DFT results

We ran DFT (PBEsol) on AgIr3 (Cmmm, orthorhombic) (using the Pt3Ag cell parameters) and found that its density of states within about 0.2 eV of the Fermi level is 1.648 states/eV per atom and its mean Fermi velocity is 3.055 10⁵ m/s.

When Cd5ZnSSe5 (Cm) (+1.2% uniaxial strain along [010]) is calculated with DFT (PBE), the mean electron effective mass is 0.06 m_e.

We ran DFT (PBE) on NbLi2AsO6 (R3, rhombohedral) (remark: doubtful) and found that its mean electron effective mass is 1.10 m_e.

We ran DFT-LDA on GaAuSe2 (P3m1, trigonal) (using the AuScSe2 cell parameters) and found that its density of states within about 0.2 eV of the Fermi level is 0.273 states/eV per atom.

When zincite (ZnO) (+1.6% [1-100] uniaxial strain, lateral dimensions fixed) is calculated with DFT (PBE), the lowest optical phonon at the zone centre (negative if imaginary) is 92.10 cm⁻¹.

When Ir2PtNiGe4 (Pm) is calculated with optB88-vdW (remark: doubtful: it includes the strain energy of another functional's geometry), the formation energy is -0.25 eV/atom.

We ran r2SCAN meta-GGA on V3Ti2NaO8 (Cm, monoclinic) and found that its net magnetic moment is 0.14 μB/atom.

When PbSi4C5 (R3m, rhombohedral) (+2.4% biaxial (0001) strain at constant perpendicular cell length) is calculated with PET-MAD-S 1.6 (machine-learned potential), the energy relative to the unstrained cell is 20.26 meV/atom and the mean in-plane stress, positive in tension is 10.79 GPa.

We ran rSCAN on ZnMn3C (Pm-3m, cubic) (non-spin-polarized) and found that its density of states within about 0.4 eV of the Fermi level is 1.415 states/eV per atom.

When ZrSn2S6 (P-3m1, trigonal) is calculated with DFT (PBE), the computed band gap is 1.04 eV.

We ran PET-OMat-S (machine-learned potential) on InBN2 (R3m, rhombohedral) (4 GPa) and found that its volume is 10.5 Å³/atom.

Measurements on Ni (Fm-3m) find a shear modulus of 73 GPa (approximate, sample dependent), a Young's modulus of 207 GPa, an ordered moment of 0.62 μB (for Ni, neutron scattering), a longitudinal speed of sound of 5814 m/s (293 K, unmagnetized, hard) and a transverse speed of sound of 3.15 km/s. Measurements on Ni (phase not stated) find a Poisson's ratio of 0.31 (polycrystal, 298 K, wrought, value given for metal and its alloys). When Ni (I4/mmm) is calculated with DFT-LDA, the shear modulus (Hill average) is 103.6 GPa, the Young's modulus (Hill average) is 277.6 GPa, the largest spin moment on one atom is 0.001 μB, the Poisson's ratio (Hill average) is 0.340, the longitudinal speed of sound in a polycrystal is 6.594 km/s and the transverse speed of sound in a polycrystal is 3.248 km/s.

We ran SevenNet-l3i5 (machine-learned potential) on VTi4CN4 (R3m, rhombohedral) (+1.5% biaxial (0001) strain at constant perpendicular cell length) and found that its energy relative to the unstrained cell is 8.083 meV/atom and its mean in-plane stress, positive in tension is 8.782 GPa.

We ran DFT (PBEsol) on ZrTi3Si4 (Pmmm, orthorhombic) and found that its volume is 15.0 Å³/atom.

We ran DFT (PBEsol) on LiLaW2O8 (I-4) (-3% biaxial strain in the (001) plane, other dimensions held) and found that its mean distance to the nearest neighbour is 1.897 Å, its shortest distance from W to its first shell of neighbours is 1.796 Å and its longest distance from W to its first shell of neighbours is 1.799 Å.

When GaIn3O6 (R3, rhombohedral) ([0001], [11-20] shear strain component = +1.12%) is calculated with DFT (PBE), the energy relative to the unstrained cell is 0.283 meV/atom and the shear stress is 0.649 GPa.

When SrCaTi2O6 (I-42m) (-3% biaxial strain in the (001) plane) is calculated with PET-OMat-S (machine-learned potential), the energy relative to the unstrained cell is 20.48 meV/atom and the mean in-plane stress, positive in tension is -9.590 GPa.

We ran optB86b-vdW on Ga2Sc3N5 (I4/mmm, tetragonal) and found that its formation energy is -1.36 eV/atom.

When AlInCu2O4 (P-6m2, hexagonal) (6 GPa) is calculated with PBE+D3 (remark: doubtful: the differences between the cells may be largely numerical noise or rounding), the hole mass (harmonic mean over directions) is 1.412 m_e.

We ran DFT-LDA on ZnPbSSe (P3m1, trigonal) and found that its volume is 27.4 Å³/atom.

When Cu4SbAs (P4mm) is calculated with DFT (PBE), the volume is 15.6 Å³/atom.

We ran DFT (PBE) on Ni6BSn2 (P-62m) and found that its density is 8.721 g/cm³, its mean distance to the nearest neighbour is 2.282 Å, its lattice constant a is 6.541 Å, its lattice constant c is 3.085 Å and its mean distance from the Sn site to its 9 nearest neighbours is 2.631 Å.

We ran HSE06 hybrid DFT on a sheet of InAl2GaSe6 (+3.6% biaxial strain in its plane) and found that its computed band gap is 1.27 eV.

We ran GLLB-SC on GeSi2C3 (P6_3mc, hexagonal) (biaxial ε∥ = -0.8%, (11-20) plane) and found that its mean electron effective mass is 0.46 m_e.

We ran DFT (PBEsol) on Ag2MgSiS4 (I-4, tetragonal) (biaxial ε∥ = +1.5%, (001) plane) and found that its strain normal to the (001) plane is -2.196 %.

When VTaS5 (Pm, monoclinic) (6 GPa) is calculated with DFT-LDA, the density of states within about 0.2 eV of the Fermi level is 0.414 states/eV per atom.

We ran rSCAN on Ti3HfSi4 (Pm, monoclinic) (biaxial ε∥ = +2%, (001) plane) and found that its density of states within about 0.2 eV of the Fermi level is 0.280 states/eV per atom.

When HfSnO4 (P-4m2) is calculated with HSE06 hybrid DFT, the computed smallest direct gap is 3.393 eV.

When Bi2VBa (I4/mmm, tetragonal) is calculated with DFT-LDA, the net magnetic moment is 0.00 μB/atom.

When IrCu (P4/mmm) is calculated with DFT (PBEsol), the resistivity times mean free path, ρλ (mean over directions) is 4.411 10⁻¹⁶ Ω m², the resistivity times mean free path, ρλ (in the basal plane) is 4.023 10⁻¹⁶ Ω m², the resistivity times mean free path, ρλ (along c) is 5.464 10⁻¹⁶ Ω m², the Poisson's ratio (Hill average) is 0.357, the longitudinal speed of sound in a polycrystal is 4.742 km/s and the transverse speed of sound in a polycrystal is 2.235 km/s.

When Zr2Co2AsSb (R3m) is calculated with DFT (PBE), the lowest optical phonon at the zone centre (negative if imaginary) is 129.7 cm⁻¹.

In experiments on AlN (P63mc), the shear modulus is 130.8 GPa and the Young's modulus is 340 GPa. When cubic AlN (F-43m, cubic) is calculated with PET-OMAD-S (machine-learned potential), the shear modulus (Hill average) is 114.3 GPa, the Young's modulus (Hill average) is 286.7 GPa, the elastic constant C11 is 282.2 GPa, the elastic constant C12 is 149.8 GPa and the elastic constant C44 is 164.9 GPa.